Calculated properties

crystal	symmetry	system	method	cell volume per atom [Å3/atom]	experiment
pyrochlore Pb₂Nb₂O₇	-	-	DFT-PBE	14.3	-
TaAsO	P21/c	-	MACE-MPA-0 (machine-learned potential)	15.8	-
SiGe	R3m	-	PET-OMat-S (machine-learned potential)	22.0	-
Al₃B₃N₅As	Amm2	-	PET-OMAD-S (machine-learned potential)	11.4	-
Al₂NP	P3m1	-	DFT (LDA)	14.6	-
hexagonal close-packed rhodium	-	6 GPa	DFT-r2SCAN	13.5	Rh (Fm-3m) at ambient pressure: volume = 13.75 Å³/atom (diffraction)
Cu4Co3Ni	P4/mmm	-	MACE-MPA-0 (machine-learned potential)	11.5	-
Si₂CO₆	C2	4 GPa	DFT (LDA)	9.6	-